According to r²SCAN, Ba3MgTe4 in Pm-3m has a mass density of 4.829 g/cm3, an average nearest-neighbor distance of 3.439 Å, an a of 6.879 Å, a Ba–neighbour distance averaged over the 6 closest atoms of 3.439 Å and a Mg–neighbour distance averaged over the 6 closest atoms of 3.439 Å. At the OFR2 level, Ni5InTe in P4/mmm shows a formation energy per atom of -0.1 eV per atom. At the MACE-MPA-0 (machine-learned potential) level, LiFe2Si in Fm-3m shows a mean atomic volume of 11 Å³ per atom. At the HSE06+BSE level, Na2CaSnCl6 in R3 shows an Eb (lowest direct exciton) of 0.845 eV, a photon energy of the first optically allowed exciton resonance of 3.857 eV and a refractive index at 589 nm including excitonic effects of 2.054. At the r2SCAN+rVV10 level, SrHfAu2 in P4/mmm (using the SrHfPd2 cell parameters) shows a D(E) averaged from about 0.2 eV below to about 0.2 eV above EF of 0.672 states/eV per atom. According to HISS, aluminum selenide (Al2Se3) in Cc (biaxially strained by +2% in the (001) plane, cell otherwise fixed) has a calculated lowest direct band-gap energy E_dir of 3.414 eV, an E(ε) − E(0) of 3.978 meV/atom and a direction-averaged in-plane stress σip (positive for tension) of 1.194 GPa. As measured, unstrained Al2Se3 (Cc) has a band gap of 3.1 eV. According to GGA-PBEsol, Ba2BiSbO6 in C2/m (uniaxial strain ε = +1% along [100]) has a static dielectric constant κ of 31. At the GGA-PBEsol level, TaNi2Si2 in I4/mmm shows an incompressibility of 218 GPa. According to mBEEF, Sc3Si in Pm-3m has a D(E) averaged from about 0.2 eV below to about 0.2 eV above EF of 1.760 states/eV per atom and a mean magnitude of the group velocity on the Fermi surface of 2.241 10⁵ m/s. According to GGA-PBEsol, In3GaSb4 in P-43m has a softest optical mode frequency at q = 0 (negative if unstable) of 36.52 cm⁻¹, an average κL at 300 K of 10.01 W/mK and an isotopically pure lattice thermal conductivity κ_pure at 300 K, averaged over x, y and z of 10.06 W/mK. According to GGA-PBEsol, Hf4RhAu in P4/mmm has a C33 of 192.7 GPa, a C44 of 82.84 GPa, a direction-averaged ωp of 3.846 eV, an in-plane Drude plasma frequency of 4.276 eV, a Drude plasma energy ħω_p along the c axis of 2.792 eV and a bulk resistivity × MFP, directional mean of 15.56 10⁻¹⁶ Ω m². According to HSE06, BaMnSO in P2_1/m has a mean atomic volume of 20 Å³ per atom. At the HSE06 level, PbSi2Ge3 in P3m1 shows a C33 of 146.9 GPa, a C44 of 34.57 GPa, a Hill-averaged Poisson ratio of 0.246, a longitudinal wave speed cL in a polycrystal of 4.661 km/s, a transverse sound velocity vt of the polycrystalline aggregate of 2.705 km/s and a Debye temperature from elastic constants of 308.3 K. At the HSE06 level, NiAs-type SnCu in P6_3/mmc (+4.5% shear deformation between [0001] and [11-20]) shows a D(E) averaged from about 0.2 eV below to about 0.2 eV above EF of 0.272 states/eV per atom, a mean magnitude of the group velocity on the Fermi surface of 13.11 10⁵ m/s, an E(ε) − E(0) of 7.815 meV/atom and a tangential stress of 2.475 GPa. At the optB88-vdW level, Cs2CaGeCl6 in Fm-3m (remark: doubtful: it includes the strain energy of another functional's geometry) shows a formation energy per atom of -2.1 eV per atom. According to BEEF-vdW, Na2CaZnF6 in Fm-3m (remark: doubtful) has a hole effective mass mh* harmonically averaged over directions of 2.019 m0.